Sn2SO, sheet, +1% biaxial strain in its plane
functional: PBE+D3(BJ)
remark: doubtful
electron affinity χ: 3.43 eV

Ga2B3N3P2 (Cm)
functional: PBE
atomic volume: 10.5 Å³/atom

monoclinic Mn$_{2}$SiMoO$_{7}$ (Cm)
functional: PET-OMat-S (machine-learned potential)
G$_{VRH}$: 38.25 GPa
Young's modulus (Voigt–Reuss–Hill average): 101.5 GPa
Hill-averaged Poisson ratio: 0.327
polycrystalline longitudinal sound velocity: 6.118 km/s
v$_{t}$ (polycrystal): 3.103 km/s
elastic Debye temperature θ$_{D}$: 438.8 K

trigonal MgCd$_{3}$Te$_{4}$ (magnesium cadmium telluride) (P3m1), uniaxial [11$\bar{2}$0] strain of +2%
functional: PBE
a: 4.639 Å
c: 15.13 Å
crystallographic density D$_{x}$: 5.062 g/cm³
mean distance to the closest neighbouring atom: 2.842 Å
minimum distance from Cd to its nearest neighbors: 2.850 Å
longest Cd bond length in the first coordination shell: 2.867 Å

tetragonal Na$_{2}$MnCoAs$_{2}$ (sodium manganese cobalt arsenide) (P$\bar{4}$m2), +1.6% biaxial strain parallel to (110)
functional: PBE
remark: doubtful
DOS near E$_{F}$ (about ±0.2 eV): 0.629 states/eV per atom
spin polarisation of the electronic states near the Fermi level: 5.97 %
largest single-site spin moment (m$_{max}$): 2.428 μB

AlGa3P4 (P-43m), +3% biaxial strain in the (001) plane
functional: PBE+D3(BJ)
atomic volume: 21.2 Å³/atom

monoclinic Y$_{4}$Sc$_{2}$InGaN$_{8}$ (Cm), -1.2% biaxial strain parallel to (001)
functional: PBEsol
atomic volume: 12.6 Å³/atom

SnSiC2 (P3m1)
functional: LDA
min. optical phonon freq. at Γ (imag. as negative): 83.32 cm-1

trigonal InAl$_{5}$N$_{6}$ (indium aluminum nitride) (P3m1)
functional: PBEsol
crystallographic density D$_{x}$: 4.102 g/cm³
mean distance to the closest neighbouring atom: 1.904 Å
a: 3.160 Å
c: 15.63 Å
mean distance between the indium site and the 4 closest atoms: 2.091 Å

In2VCS (P-6m2)
functional: BLYP
net spin moment: 0.19 μB/atom

tetragonal LaPd$_{2}$P$_{2}$ (lanthanum palladium phosphide) (I4/mmm), cell parameters taken from LaNi$_{2}$P$_{2}$
functional: PBE
mean distance to the closest neighbouring atom: 2.429 Å
mean distance between the palladium site and the 4 closest atoms: 2.411 Å

hexagonal CrNbSe$_{4}$ (chromium niobium selenide) (P$\bar{6}$m2)
functional: rVV10
remark: doubtful
formation energy: -0.56 eV atom⁻¹

trigonal TaCrAlC (tantalum chromium aluminum carbide) (P$\bar{3}$m1), at p = 20 GPa
functional: AM05
DOS near E$_{F}$ (about ±0.2 eV): 0.374 states/eV per atom

trigonal HfRuN$_{2}$ (hafnium ruthenium nitride) (P$\bar{3}$m1)
functional: PET-OMat-S (machine-learned potential)
G$_{VRH}$: 82.42 GPa
Young's modulus (Voigt–Reuss–Hill average): 221.2 GPa
elastic stiffness coefficient c$_{11}$: 275.4 GPa
elastic stiffness coefficient c$_{12}$: 161.2 GPa
elastic stiffness coefficient c$_{13}$: 221.1 GPa
elastic stiffness coefficient c$_{33}$: 480.2 GPa

hexagonal Ti$_{3}$Co$_{3}$GeSi$_{2}$ (P$\bar{6}$2m)
functional: AM05
atomic volume: 12.8 Å³/atom

rhombohedral InAlPAs (R3m), (0001) biaxial strain, ε$_{∥}$ = -1.5%, ε$_{⊥}$ = 0
functional: r2SCAN
calculated E$_{gap}$: 1.13 eV

rocksalt silver chloride, at p = 1 GPa
functional: PBEsol
m$_{h}$* (harmonic average over directions): 0.617 m₀

tetragonal CdBrI (P$\bar{4}$m2)
functional: LDA
atomic volume: 33.7 Å³/atom

2H-SiGe
functional: MACE-MPA-0 (machine-learned potential)
G$_{VRH}$: 46.43 GPa
Young's modulus (Voigt–Reuss–Hill average): 116.0 GPa
relative total energy (Imm2 phase taken as zero): 11.39 meV/atom
Hill-averaged Poisson ratio: 0.249
hardness (Vickers, empirical estimate): 7.012 GPa
polycrystalline longitudinal sound velocity: 6.032 km/s

SrHfO3 (Imma)
functional: LAK
atomic volume: 13.8 Å³/atom

In5GaN6 (P3m1)
functional: PET-OMat-S (machine-learned potential)
atomic volume: 15.4 Å³/atom

TaZrCN (R3m), on the lattice of TaNbCN
functional: LDA (VWN)
DOS near E$_{F}$ (about ±0.2 eV): 0.281 states/eV per atom
average Fermi velocity: 8.043 10⁵ m/s

monoclinic RuPdNi$_{2}$Ge$_{4}$ (ruthenium palladium nickel germanide) (Pm), +1% biaxial strain parallel to (001)
functional: BLYP
DOS near E$_{F}$ (about ±0.2 eV): 0.543 states/eV per atom
E(ε) − E(0): 1.652 meV/atom
half-trace of the in-plane stress tensor (compression negative): 1.349 GPa

TaW2ReSe8 (#25), under uniaxial strain of +1.6% in the [001] direction
functional: PBE+D3(BJ)
a: 3.315 Å
b-axis length: 12.44 Å
c: 5.822 Å
crystallographic density D$_{x}$: 9.452 g/cm³
mean distance to the closest neighbouring atom: 2.537 Å
minimum distance from Se to its nearest neighbors: 2.518 Å

anti-Ruddlesden-Popper Ba$_{4}$Sb$_{2}$O (I4/mmm), uniaxial [110] strain of -3%
functional: MACE-MPA-0 (machine-learned potential)
atomic volume: 36.6 Å³/atom
experimental value: unstrained Ba4Sb2O (I4/mmm): volume 33.55 Å³/atom (diffraction)

Pd2Ag3Cu2Ga (Pmmm)
functional: PBE
crystallographic density D$_{x}$: 9.920 g/cm³
mean distance to the closest neighbouring atom: 2.698 Å
a: 3.816 Å
b-axis length: 4.148 Å
c: 7.754 Å
mean distance between the palladium site and the 12 closest atoms: 2.794 Å

trigonal Al$_{3}$PAs$_{2}$ (P3m1), uniaxial [11$\bar{2}$0] strain of -1%
functional: PBE
atomic volume: 22.5 Å³/atom

Sc2InGa2N5 (Immm)
functional: PBEsol
electron effective mass m*: 0.52 m₀

tetragonal Ni-Cu-Sn compound Ni$_{2}$CuSn (P4/mmm), P4/mmm-type order, 67% pairs of dissimilar atoms
functional: PBE
atomic volume: 13.6 Å³/atom
experimental value: Ni2CuSn (Fm-3m): volume 13.05 Å³/atom (diffraction)

trigonal Pb$_{3}$ZnSe$_{4}$ (lead zinc selenide) (P3m1)
functional: PBEsol
crystallographic density D$_{x}$: 6.402 g/cm³
mean distance to the closest neighbouring atom: 2.702 Å
a: 4.112 Å
c: 17.77 Å
mean distance between the lead site and the 4 closest atoms: 2.950 Å

monoclinic Sc$_{4}$GaN$_{5}$ (scandium gallium nitride) (C2/m)
functional: PBE
atomic volume: 11.2 Å³/atom

Pb$_{2}$SSe, two-dimensional crystal
functional: PET-OMAD-S (machine-learned potential)
remark: without LO-TO splitting
highest-frequency Γ mode without LO–TO splitting: 237 cm-1